Calculated properties

Calculations on Co1 Cr1 Ge1 [No. 63] with r2SCAN yield a volume of 13 Å³/atom. Measurements on Co1 Cr1 Ge1 (P63/mmc) find a volume of 12.43 Å³/atom (300 K, diffraction).